Computed values

At the PBEsol level, the (110) facet of tetragonal FeSi2 (9.5 Å film) shows a WF of 4.95 eV. Experiment gives FeSi2 (Cmce) a work function of 4.7 eV (film, ultraviolet photoelectron spectroscopy). At the HSE06 level, the (110) surface of Ta3Ru (Fm-3m) (6.8 Å film) shows a WF of 4.70 eV. At the PBEsol level, the (100) facet of orthorhombic Mo2WGe6 (Fmmm) (4.7 Å film) shows a WF of 4.55 eV. According to r2SCAN, the (101) surface of Y5PtZn4 (P4/mmm) (3.5 Å film) has a WF of 3.53 eV. According to LDA, the (100) facet of tetragonal NiNbSi (P4/nmm) (5.3 Å film) has a WF of 4.62 eV. At the r2SCAN level, the (11-20) surface of AuInBi (P3m1) (9.4 Å film) shows a WF of 4.23 eV. At the LDA level, the (010) facet of orthorhombic Mo3W2Ta3 (Immm) (11.2 Å film) shows a WF of 4.59 eV. According to HSE12s, the (110) facet of tetragonal Al2AgV (P4/mmm) (3.9 Å film) (remark: doubtful) has a WF of 4.07 eV. According to r2SCAN, the (001) surface of YHfSb (P4/nmm) (8.1 Å film) has a WF of 2.15 eV. According to vdW-DF-cx, the (10-10) facet of hexagonal Sc2MgB6 (P6/mmm) (14.0 Å film) has a WF of 3.85 eV. According to r2SCAN, a (100) slab of In2Pd7Ba3 (about 14 Å thick (on the ordered crystal's own axes), with Al for the outermost In) (remark: doubtful: a label or description may not fit the structure that was computed) has a WF of 3.33 eV. According to PBEsol, a (100) slab of CuHfSc (about 8 Å thick, with Au for the outermost Cu) has a WF of 3.57 eV. At the rVV10 level, a freestanding sheet of monoclinic SnTiSe4 (C2/m) (1 layer) (remark: doubtful: the cells may differ in a second way, such as a distortion that only some of them made, so their differences needn't come from the stated change) shows a WF of 5.86 eV. At the PBEsol level, the (0001) surface of MnAu3 (P63/mmc) (11.7 Å film) (remark: not the ground state) shows a WF of 4.93 eV. According to PBEsol, the (100) facet of orthorhombic LaGe (Cmcm) (6.8 Å film) has a WF of 3.51 eV. At the v2-sregTM level, the (11-20) facet of trigonal Al5Co (P-3m1) (8.4 Å film) (remark: doubtful) shows a WF of 4.06 eV. According to HSE06, the (010) surface of Sr3Au4Al2 (C2/m) (4.6 Å film) has a WF of 3.07 eV. At the HSE06 level, the (11-20) surface of Ru4Rh3Ni (P-6m2) (5.4 Å film) (remark: doubtful) shows a WF of 4.39 eV. According to HSE06, the (11-20) facet of rhombohedral PdIr2Fe (R3m) (5.4 Å film) (remark: doubtful) has a WF of 4.79 eV. According to PBEsol, the (001) facet of tetragonal Cu4MgP2 (P4_2/mnm) (9.3 Å film) has a WF of 4.83 eV. According to PBEsol, the (100) surface of UIrSi3 (I4mm) (6.2 Å film) has a WF of 4.25 eV. According to PBEsol, the (010) surface of VMo2 (Cmcm) (19.5 Å film) has a WF of 4.62 eV. At the r2SCAN+SOC level, the (100) facet of tetragonal InLa4Te3 (I4/mmm) (12.8 Å film) shows a WF of 3.08 eV. At the BEEF-vdW level, the (110) facet of cubic BiZnCu (F-43m) (8.7 Å film) shows a WF of 3.92 eV. According to r2SCAN, the (101) facet of tetragonal FePdOTe (P4/nmm) (3.5 Å film) (remark: doubtful: the cells may differ in a second way, such as a distortion that only some of them made, so their differences needn't come from the stated change) has a WF of 5.06 eV. According to SOGGA, the (10-11) surface of alpha-B (R-3m) (12.0 Å film) has a WF of 4.67 eV. Measurements on B (phase not stated) find a work function of 4.6 eV (approximate, photoelectric threshold). At the r2SCAN level, a (100) slab of Al4CoRu3 (about 8 Å thick ({110} on the underlying cubic axes)) shows a WF of 4.77 eV. At the HSEsol level, the (110) facet of tetragonal ordered Hf0.8Zr0.2C (I4/m) (5.2 Å film) (remark: doubtful) shows a WF of 3.85 eV. According to HSE06, the (110) facet of monoclinic Zr8N2O3 (C2/m) (11.0 Å film) has a WF of 3.07 eV. At the HSE06 level, a (101) slab of IrTa (about 11 Å thick ({210} on the underlying cubic axes)) shows a WF of 4.81 eV. According to HSE06, the (001) facet of orthorhombic AuPd4 (Immm) (6.9 Å film) has a WF of 5.00 eV. At the PBEsol level, a (001) slab of Ir2Y5 (about 7 Å thick) shows a WF of 3.22 eV.